We ran PBEsol on rhombohedral C4 Ge1 Si3 Sn2 in R3m, No. 160 (+0.5% biaxial strain in the (0001) plane) and found that its calculated electronic band gap is 0.00 eV.

We ran SevenNet-0 (machine-learned potential) on tetragonal Hf1 O9 Sn3 Ti2 in P4mm, No. 99 (remark: without LO-TO splitting) and found that its ω_max(Γ) is 877 cm^-1.

In experiments on AlTaO4 (C2/m), the volume is 11.73 Å³/atom (diffraction). When AlTaO4 in P-1 (P-1 order with 71% unlike pairs) is calculated with PBE, the V/N is 12.0 A^3/atom.

When tetragonal As1 In1 Pd5 in P4/mmm, No. 123 (+2% biaxial strain in the (001) plane, other dimensions held) is calculated with PBE, the nearest-neighbor distance averaged over all atoms is 2.654 Å, the distance from arsenic to the closest atom in its first coordination shell is 2.553 Å and the largest As–ligand distance in the first coordination shell is 2.553 Å.

We ran HSE06+D3(BJ) on trigonal Hg2 Mg3 Se6 Zn1 in P3m1, No. 156 and found that its calculated electronic band gap is 1.32 eV.

We ran r²SCAN on monoclinic Al2 Hf2 O7 in C2/m, No. 12 and found that its lattice parameter b is 7.203 Å, its c is 5.191 Å, its mass density is 6.489 g cm⁻³, its nearest-neighbor distance averaged over all atoms is 1.804 Å and its lattice angle β of the conventional cell is 107.1 degrees.

We ran SevenNet-l3i5 (machine-learned potential) on orthorhombic Hf1 O4 Zr1 in Cmmm, No. 65 (+0.5% biaxial strain in the (001) plane) and found that its V/N is 13.1 A^3/atom.

When rhombohedral Al1 As1 Ga1 Sb1 in R3m, No. 160 is calculated with PBEsol, the formation enthalpy is -0.23 eV per atom.

When tetragonal Ba2 Br2 Co1 S2 in I4/mmm, No. 139 (spins ferromagnetic) is calculated with r²SCAN, the mean density of states in a window of roughly ±0.4 eV centred on EF is 0.254 states/eV per atom, the near-EF spin polarization is -66.56 % and the largest single-site spin moment (m_max) is 2.044 Bohr magnetons.

Experiment gives ScN (Fm-3m) a volume of 11.46 Å³/atom (diffraction). When h-ScN in P6_3/mmc, No. 194 is calculated with WC, the V/N is 13.1 A^3/atom.

When cubic Bi1 Na2 O6 Ta1 in Fm-3m, No. 225 (at 12 GPa) is calculated with PET-MAD-S 1.6+D3(BJ) (machine-learned potential), the lowest optical-branch frequency at the BZ center (negative for an imaginary mode) is -211.0 cm^-1.

As measured, Ag1 In1 Te2 (I-42d) has a volume of 33.02 Å³/atom (diffraction). When tetragonal Ag1 In1 Te2 in P-4m2, No. 115 is calculated with PBEsol+D3, the V/N is 32.6 A^3/atom.

When PbGeSi4N8 in F-43m is calculated with GFN1-xTB (tight binding), the single-crystal elastic constant C44 is 151.7 GPa, the Poisson's ratio (Hill) is 0.212, the longitudinal wave speed cL in a polycrystal is 7.881 km s⁻¹, the aggregate shear-wave velocity VS is 4.764 km s⁻¹ and the elastic Debye temperature θD is 724.5 K.

We ran MACE-MPA-0 (machine-learned potential) on orthorhombic Ba1 O6 Sr1 Zr2 in Cmcm, No. 63 (-1.6% biaxial strain in the (001) plane) and found that its V/N is 14.6 A^3/atom.

We ran PET-OMAD-S (machine-learned potential) on CdGeAs2 in Aem2 and found that its V/N is 25.2 A^3/atom.

We ran PET-OMAD-S+D3(BJ) (machine-learned potential) on orthorhombic S3 Se1 W2 in Pmm2, No. 25 (-1% uniaxial strain along [001]) and found that its strain-induced change in total energy is 1.338 meV/atom and its uniaxial stress (tension positive) is -2.418 GPa.

When Co4CrSiO8 in C2 is calculated with PBE+U, the largest single-site spin moment (m_max) is 2.700 Bohr magnetons.

When orthorhombic Si11 Sn1 in C222, No. 21 (-0.75% biaxial strain in the (001) plane) is calculated with r²SCAN, the mean density of states in a window of roughly ±0.4 eV centred on EF is 0.339 states/eV per atom and the half-trace of the in-plane stress tensor (compression negative) is -1.769 GPa.

We ran r²SCAN on tetragonal Ba2 La1 Na1 O12 Ti4 in P4/mmm, No. 123 (remark: doubtful) and found that its electron effective mass m* is 0.65 m_e.

Experiment gives C (diamond, Fd-3m) a shear modulus of 535 GPa, a Young's modulus of 1180 GPa (polycrystal, CVD), a Poisson's ratio of 0.07 (298 K), a Vickers hardness of 10000 kgf/mm² and a longitudinal speed of sound of 18000 m/s. We ran Tersoff (force field) on C in Ia-3 and found that its shear modulus (VRH average) is 396.9 GPa, its Hill-averaged Young's modulus is 892.6 GPa, its energy per atom referenced to the R-3 structure is -478.4 meV/atom, its Poisson's ratio (Hill) is 0.125, its Vickers hardness predicted by an empirical model is 59.93 GPa and its longitudinal wave speed cL in a polycrystal is 15.87 km s⁻¹.

In experiments on unstrained CdS (P63mc), the refractive index is 2.5 (visible spectrum). In experiments on unstrained CdS (wurtzite, P63mc), the electronic permittivity is 5.31. We ran PBEsol on wurtzite CdS (+1% biaxial strain in the (0001) plane) (remark: doubtful) and found that its ε∞ (isotropic average) is 6.291 and its zero-frequency electronic refractive index (directional average) is 2.508.

When ScZnAlC2 in P-4m2 (at 4 GPa) is calculated with HSE06, the calculated direct band gap is 1.418 eV.

We ran PBE+D4 on orthorhombic Ag1 Al2 Cu1 in Pmm2, No. 25 and found that its V/N is 14.7 A^3/atom.

When monoclinic As4 Mg4 Rb1 Sc1 in P2/m, No. 10 (+2% biaxial strain in the (001) plane) is calculated with PET-OMat-S (machine-learned potential), the V/N is 24.9 A^3/atom.

When trigonal N6 Nb4 V1 Zr1 in P3m1, No. 156 is calculated with r²SCAN, the mean density of states in a window of roughly ±0.4 eV centred on EF is 0.517 states/eV per atom.

In the lab, Al1 In3 P4 (alloy, P63mc) shows a band gap of 2.05 eV (nanostructure, 300 K, cathodoluminescence). When monoclinic Al1 In3 P4 in Cm, No. 8 (on the lattice of Ga3AlP4) is calculated with HSE06@PBE, the calculated direct band gap is 2.397 eV.

As measured, YAlO3 (P63/mmc) has a volume of 12.34 Å³/atom (diffraction). We ran PBE on YAH (YAlO3) and found that its V/N is 12.1 A^3/atom.

When monoclinic C2 Ge2 Si3 Ta1 in Pm, No. 6 is calculated with PBE, the mean density of states in a window of roughly ±0.2 eV centred on EF is 0.176 states/eV per atom.

We ran MACE-MPA-0 (machine-learned potential) on monoclinic As2 Co1 Mn1 Sb2 in Pm, No. 6 and found that its V/N is 18.6 A^3/atom.

Experimentally, AlP (F-43m) has a bulk modulus of 95 GPa. We ran PBE on cubic AlP and found that its bulk modulus is 82 GPa.

When Ti3SiGe4 in P3m1 is calculated with PBEsol, the V/N is 23.7 A^3/atom.

When YLu3Ni4Sb4 in P-43m (at 12 GPa) is calculated with PBEsol, the lowest optical-branch frequency at the BZ center (negative for an imaginary mode) is 96.37 cm^-1.